DFT results

## Zr8LiPdAg2 (I4/mmm, tetragonal), +1.5% shear, axes [100] and [001]
HSE06 results
density of states within about 0.4 eV of the Fermi energy: 0.481 states/eV per atom
E_strained − E_unstrained: 0.826 meV atom⁻¹
shear stress component: 0.863 GPa

## Mg3RhGa2 (Immm, orthorhombic), +2% axial strain in the [100] direction
r²SCAN+SOC results
atomic volume: 17.9 Å³ per atom

## ZrNi6Al (P4/mmm, tetragonal), (110) plane strained biaxially by +1.5%
vdW-DF-cx results
density of states within about 0.2 eV of the Fermi energy: 0.771 states/eV per atom

## CdBi2HfO6 (R3, rhombohedral), lattice parameters set to MgBi2HfO6 values
r²SCAN+D3(BJ)-ATM results
remark: without LO-TO splitting
top zone-centre optical mode: 717 cm⁻¹

## ordered Mg0.5Zn0.5O (P3m1, trigonal), (0001) plane strained biaxially by +1%
rigid-ion Morse (force field) results
atomic volume: 11.9 Å³ per atom

## SrLa2Ga3 (P4/mmm, tetragonal)
AM05 results
formation energy per atom: -0.48 eV/atom

## tetragonal SrMoO4, (100) plane strained biaxially by +4.5%
PBEsol results
atomic volume: 15.0 Å³ per atom
experimental value: unstrained SrMoO4 (I41/a): volume 14.59 Å³/atom (diffraction)

## MgSiO3 post-perovskite (Cmcm, orthorhombic)
HSE06+BSE results
refractive index at 589 nm including excitonic effects: 1.856
experimental value: MgSiO3 (clinoenstatite): refractive index 1.66 (at 589 nm, single value)

## InGaZnO4 (R3m, rhombohedral)
PBEsol results
calculated direct band gap: 1.210 eV
experimental value: InGaZnO4 (R-3m): band gap 3.27 eV (powder, optical gap)

## Y2Si2O7 (P21/m)
r2SCAN results
total (electronic + ionic) dielectric constant: 9.3

## WCo (Pmma, orthorhombic), under biaxial strain of +1.5% in the (001) plane, other dimensions fixed
PBEsol results
density of states within about 0.2 eV of the Fermi energy: 0.901 states/eV per atom
⟨vF⟩: 3.597 10⁵ m/s
E_strained − E_unstrained: 12.33 meV atom⁻¹
direction-averaged in-plane stress σip (positive for tension): 10.12 GPa

## K4SeTe (R-3m)
r2SCAN results
ρ_calc: 2.410 g/cm^3
average distance from each atom to its closest neighbor: 3.370 Å
lattice parameter a: 5.615 Å
c: 27.48 Å
average first-shell bond length around the K site: 3.637 Å

## KLiSO4 (F-43m)
MACE-MPA-0 (machine-learned potential) results
bulk modulus B: 45 GPa

## ordered BeSe0.25Te0.75 (P-4m2, tetragonal), pressure: 2 GPa
mBEEF results
atomic volume: 20.4 Å³ per atom

## ordered Mg0.5Hg0.5SnAs1.5P0.5 (P1, triclinic)
HSE06 results
calculated direct band gap: 0.682 eV

## SnSe (P63mc)
HISS results
calculated band-gap energy: 0.37 eV
experimental value: SnSe (α, Pnma): band gap 0.86 eV

## V4CN (C2/m, monoclinic)
PBEsol results
formation energy per atom: -0.81 eV/atom

## K3Cu3As2 (R-3m, rhombohedral)
HSE06 results
calculated band-gap energy: 2.05 eV

## Ce2AuZnSi2 (P-6m2, hexagonal)
PBEsol results
atomic volume: 20.7 Å³ per atom

## Ba4ZnCuO6 (C2/m, monoclinic)
r2SCAN results
magnetization M: 0.08 Bohr magnetons per atom

## ordered In0.25Ga0.75P (Pmm2, orthorhombic)
PET-OMat-S (machine-learned potential) results
directionally averaged lattice thermal conductivity κL at 300 K: 40.53 W/(m·K)
average κL at 300 K (isotopically pure): 42.01 W/(m·K)

## TaHfMoRh (P4mm, tetragonal)
HSEsol results
atomic volume: 16.5 Å³ per atom

## Pb3Sn3S4Se2 (P3m1, trigonal), -1% axial strain in the [0001] direction
B3PW91 results
calculated direct band gap: 0.775 eV

## Ag5Al (P-62m)
r2SCAN results
ρ_calc: 9.303 g/cm^3
average distance from each atom to its closest neighbor: 2.840 Å
lattice parameter a: 4.983 Å
c: 4.701 Å
mean distance between the silver site and the 12 closest atoms: 2.880 Å